First-principles data

compound, space group, system, expt., theory, remark, result
InN5Sc4, Immm, -1.2% [001] uniaxial strain, -, GGA-PBEsol, -, volume 11 Å3/atom
Ga2SSe, P-6m2, -, -, PBE+D3, -, volume 24 Å3/atom
ZrS2, P42/nmc, -, "ZrS2 (CdI2 type, P-3m1): electronic permittivity = 9.23 (in the basal plane, 298 K, infrared reflectance); ZrS2 (P-3m1): refractive index = 1.74 (along c)", GGA-PBE, doubtful, direction-averaged optical dielectric constant 14.12; static refractive index n(0) averaged over directions 3.758
AgAu3Cd3Co, P4mm, "uniaxial ε_[001] = -2.4%, ε⊥ = 0", -, GGA-PBEsol, -, theoretical band gap Eg 0.0 eV
SSb2SeTe, R3m, -0.75% (0001) biaxial strain, -, PET-MAD-S 1.6+D3(BJ) (machine-learned potential), -, volume 28 Å3/atom
InN2Sc, C2/m, -, -, DFT-LDA, doubtful: it includes the strain energy of another functional's geometry, enthalpy of formation -1.1 eV atom⁻¹
Mo3O12W, -, "two-dimensional (2D) nanosheet, under an in-plane biaxial strain of +1%", -, GLLB-SC, -, hole effective mass (harmonic mean over directions) 1.433 m_0
Al2TaTi, P3m1, +1.2% (0001) biaxial strain, -, GGA-PBE, -, perpendicular strain ε⊥ along the (0001) normal -0.632 %
diamond-cubic Ge, Fd-3m, external pressure of 8 GPa, "Ge (diamond cubic, Fd-3m) at ambient pressure: bulk modulus = 77 GPa", PBE+D3(BJ), -, incompressibility 101 GPa
Co2NbPt, P4/mmm, -1% [110] uniaxial strain, -, PET-OMat-S (machine-learned potential), -, volume 13 Å3/atom
Ga3As2Sb, I-4m2, -, -, GGA-PBE, doubtful, G_Hill 33.03 GPa; VRH-averaged elastic modulus E 82.76 GPa; C11 102.6 GPa; C12 25.74 GPa; C13 39.12 GPa; C33 88.88 GPa
BaCu2O4Sr, Amm2, -, -, GGA-PBEsol, -, electronic density of states near the Fermi level (within about 0.2 eV) 0.180 states/eV per atom